DFT results

With r²SCAN+rVV10, we obtain for AgZnF3 (Pm-3m) a mean atomic volume of 12.5 Å^3/atom. In experiments on it, the volume is 11.77 Å³/atom (diffraction).
Calculations on BaBiAs2 (C2/m) with r²SCAN+rVV10 yield a net magnetization of 0.00 μ_B/atom.